[optB88-vdW] Ti₄VIn₃ (I4/mmm, tetragonal): density of states within about 0.2 eV of the Fermi level = 0.648 states/eV per atom
[r2SCAN] CdTiTeO₆ (P-31c, trigonal): volume = 12.4 Å³ per atom
[HSE06] MnAu6Ag2 (C2/m), -1.2% biaxial strain in the (100) plane: net moment = 0.51 μB per atom
[r2SCAN] lithium thiogallate (Pmn2₁, orthorhombic): volume = 20.2 Å³ per atom [observed: LiGaS2 (Pna21): volume 20.01 Å³/atom (diffraction)]